ZrSeTe (P-6m2) by PBE+D3(BJ) (remark: doubtful: the average over energy may be far from the value at the Fermi level itself, and can even change the other way) => electronic density of states near the Fermi level (within about 0.4 eV) 0.544 states/eV per atom
β-brass (CuZn) (Pm-3m), iron-on-copper substitution, Fe doping level: 25% by MS2 => electronic density of states near the Fermi level (within about 0.4 eV) 0.336 states/eV per atom, spin polarization ratio near the Fermi energy -0.40 %, net spin magnetic moment per cell 1.291 Bohr magnetons, largest single-site spin moment (m_max) 1.605 Bohr magnetons
cadmium tin oxide CdSn5O6 (Pmm2) by LDA (remark: doubtful) => electronic density of states near the Fermi level (within about 0.4 eV) 0.131 states/eV per atom
Si2CGe (P3m1), neutral silicon-site vacancy (site 3 of 6), supercell size: 36 atoms by GFN1-xTB (tight binding) => electronic density of states near the Fermi level (within about 0.4 eV) 0.173 states/eV per atom
PtPdSi2 (Pmc21), Sn substituting for Si (next to 2 Pd, 4 Pt and 2 Si), under +2.4% of biaxial strain in the (010) plane (on the ordered crystal's own axes), 25% Sn by rSCAN => electronic density of states near the Fermi level (within about 0.4 eV) 0.264 states/eV per atom
Nb2O3Se (P3m1) by optB86b-vdW => electronic density of states near the Fermi level (within about 0.4 eV) 0.696 states/eV per atom
MoSi3C4 (P3m1), neutral silicon-on-molybdenum antisite, supercell size: 32 atoms by LAK => electronic density of states near the Fermi level (within about 0.4 eV) 0.204 states/eV per atom
PtCuAl4 (I422) by LAK => electronic density of states near the Fermi level (within about 0.4 eV) 0.331 states/eV per atom
TaTi7Si8 (Pmmm), Nb substituting for Ti (site 5 of 5), 1 in 14 by PBE => electronic density of states near the Fermi level (within about 0.4 eV) 0.580 states/eV per atom
Ti2TaNbRu4 intermetallic (P4/mmm), neutral niobium-on-ruthenium antisite, supercell size: 32 atoms by PBE (remark: doubtful) => electronic density of states near the Fermi level (within about 0.4 eV) 0.622 states/eV per atom
zirconium titanium platinum silicide ZrTiPt2Si4 (Pm) by r2SCAN (remark: doubtful: the average over energy may be far from the value at the Fermi level itself, and can even change the other way) => electronic density of states near the Fermi level (within about 0.4 eV) 0.382 states/eV per atom
CoAgCu (P3m1) by PBEsol (remark: not the ground state) => electronic density of states near the Fermi level (within about 0.4 eV) 0.847 states/eV per atom, spin polarization ratio near the Fermi energy -65.03 %, largest single-site spin moment (m_max) 1.702 Bohr magnetons
CdZn intermetallic (Pm-3m) by vdW-DF2 => electronic density of states near the Fermi level (within about 0.4 eV) 0.341 states/eV per atom
titanium tantalum carbide TiTaC2 (R-3m), manganese-on-titanium substitution, 1 of 7 replaced by PBEsol => electronic density of states near the Fermi level (within about 0.4 eV) 0.326 states/eV per atom, spin polarization ratio near the Fermi energy -3.16 %, net spin magnetic moment per cell 1.719 Bohr magnetons, largest single-site spin moment (m_max) 1.980 Bohr magnetons
Zr4Nb2CN5 (P2/m), close pair by LDA (VWN) => electronic density of states near the Fermi level (within about 0.4 eV) 0.346 states/eV per atom
Al3In intermetallic (R-3m), -1.5% biaxial strain in the (111) plane by PBE => electronic density of states near the Fermi level (within about 0.4 eV) 0.446 states/eV per atom
TaC (tantalum(IV) carbide) (I4/mmm), neutral carbon-site vacancy, -1.6% biaxial strain in the (001) plane, 32-atom supercell by PBE => electronic density of states near the Fermi level (within about 0.4 eV) 0.318 states/eV per atom
ZrTa2C3 (C2/m), W substituting for Ta (site 2 of 2), 25% W by LAK => electronic density of states near the Fermi level (within about 0.4 eV) 0.286 states/eV per atom
Ru2Pt intermetallic (Immm), neutral ruthenium-site vacancy, supercell size: 27 atoms by PBE => electronic density of states near the Fermi level (within about 0.4 eV) 1.095 states/eV per atom
hafnium titanium selenide Hf4TiSe10 (C2/m) by r2SCAN => electronic density of states near the Fermi level (within about 0.4 eV) 0.108 states/eV per atom
Hf2TiCN2 (P3m1), selenium-on-carbon substitution, 1 of 4 replaced by PBE => electronic density of states near the Fermi level (within about 0.4 eV) 0.298 states/eV per atom
Si5C4Ge (Cm), bismuth-on-silicon substitution (site 2 of 5), 1 of 15 replaced by rev-vdW-DF2 => electronic density of states near the Fermi level (within about 0.4 eV) 0.147 states/eV per atom
YGa2 (P6/mmm), Li substituting for Ga, 1 in 16 by r2SCAN => electronic density of states near the Fermi level (within about 0.4 eV) 0.386 states/eV per atom
nickel iridium silicide Ni3IrSi4 (Pm), aluminum-on-silicon substitution (site 2 of 4), Al doping level: 25% by PBE => electronic density of states near the Fermi level (within about 0.4 eV) 0.293 states/eV per atom
Ti3S5Se, neutral titanium-site vacancy (next to 5 S and 1 Se) in a sheet, supercell size: 27 atoms by GFN1-xTB (tight binding) (remark: doubtful: the average over energy may be far from the value at the Fermi level itself, and can even change the other way) => electronic density of states near the Fermi level (within about 0.4 eV) 0.364 states/eV per atom
W2MoGeSi5 (Cm), neutral Mo-on-W antisite (next to 3 Ge and 7 Si), 27-atom cell by PBEsol => electronic density of states near the Fermi level (within about 0.4 eV) 0.146 states/eV per atom
cobalt platinum nickel silicide CoPtNi2Si4 (P21/m) by PBEsol => electronic density of states near the Fermi level (within about 0.4 eV) 0.305 states/eV per atom
MnS (manganous sulfide) (Fm-3m) by LAK (remark: not the ground state) => electronic density of states near the Fermi level (within about 0.4 eV) 0.034 states/eV per atom, spin polarization ratio near the Fermi energy 12.21 %, largest single-site spin moment (m_max) 4.538 Bohr magnetons [experiment: ordered moment = 4.54 μB (for Mn, at 4.2 K, by neutron diffraction)]
molybdenum titanium sulfide MoTi3S8 (Cmmm) by GFN1-xTB (tight binding) (remark: doubtful: it relaxed to a cell whose proportions differ from the given one's by over 8%) => electronic density of states near the Fermi level (within about 0.4 eV) 0.880 states/eV per atom
BaCu3Ga4 intermetallic (P4/mmm), neutral copper-site vacancy (5-fold site), supercell size: 32 atoms by PBEsol => electronic density of states near the Fermi level (within about 0.4 eV) 0.428 states/eV per atom
titanium selenide Ti3Se4 (P63/m), tellurium-on-selenium substitution (4-fold site), 1 of 16 replaced by PBEsol => electronic density of states near the Fermi level (within about 0.4 eV) 0.564 states/eV per atom
Sn8Ge4Pb3Si (P3m1) by LDA => electronic density of states near the Fermi level (within about 0.4 eV) 0.231 states/eV per atom